DFT results

With PBE+D3(BJ), we obtain for a free-standing 2D crystal of bismuth telluride a lowest ω_opt(Γ) (< 0 if imaginary) of 40.44 cm⁻¹.
Calculations on ordered Hf0.75Ti0.25O2 (P-4m2) (at 12 GPa) with PBE yield an average volume per atom of 10.4 Å^3/atom.
With PBE+D3(BJ), we obtain for InSbSe2Te (R3m) a lowest ω_opt(Γ) (< 0 if imaginary) of 47.77 cm⁻¹.
With PBEsol, we obtain for SiTh2 (I4/mcm) (remark: without LO-TO splitting) a top zone-centre optical mode of 279 cm⁻¹.
With PBE, we obtain for Mg3FePt2 (Fd-3m) a heat of formation of -0.53 eV/atom.
With PBEsol, we obtain for AlIn3N7Sc3 (Cm) (biaxially strained by +2% in the (001) plane) (remark: doubtful) an effective mass of electrons of 0.50 m_e.
With PET-OMat-S (machine-learned potential), we obtain for CNbPbSn (P3m1) a shear modulus (VRH average) of 26.32 GPa, a VRH Young's modulus of 68.71 GPa, an elastic tensor component C11 of 101.0 GPa, an elastic tensor component C12 of 59.20 GPa, an elastic tensor component C13 of 26.41 GPa and an elastic tensor component C33 of 105.6 GPa.
Calculations on Ga3O6Sc (R32) with r2SCAN yield an energy per atom referenced to the R3 atomic arrangement of 9.541 meV/atom.
With PBEsol, we obtain for TaO2F (P4/mmm) an average volume per atom of 15.2 Å^3/atom.
Calculations on SnCdS2 (P4/mmm) (+3% uniaxial strain along [100]) with PBEsol yield an electronic DOS in a window of about ±0.2 eV centered on the Fermi energy of 0.184 states/eV per atom, an average electron speed at the Fermi level of 6.741 10⁵ m/s, an E_strain of 3.283 meV/atom and a σ (uniaxial, tension positive) of 1.748 GPa.
Calculations on Bi2GeSb2Te7 (P-3m1) with HSE06@PBE (remark: doubtful: the step to a band edge, which was taken from another method's bands, may not hold here) yield a theoretical minimum direct energy gap of 0.438 eV.
With PBEsol, we obtain for C2Pb3Sn (P-3m1) an average volume per atom of 24.1 Å^3/atom.
Experimentally, unstrained CoSi2 (Fm-3m) has a volume of 12.87 Å³/atom (diffraction). Calculations on fluorite-type cobalt disilicide (uniaxial strain ∥ [111]: +1%) with PBEsol yield an average volume per atom of 12.6 Å^3/atom.
Experimentally, Li3PO4 (phase not stated) has a formation enthalpy of -2095.8 kJ/mol (298.15 K). With LDA, we obtain for gamma-lithium phosphate (remark: doubtful: it includes the strain energy of another functional's geometry) a heat of formation of -2.64 eV/atom.
Calculations on ordered Zr0.25Ti0.75O2 (P2/m) with r2SCAN yield an average volume per atom of 11.0 Å^3/atom.
Calculations on BrMn2P (Cm) with PBE yield a theoretical bandgap of 0.00 eV.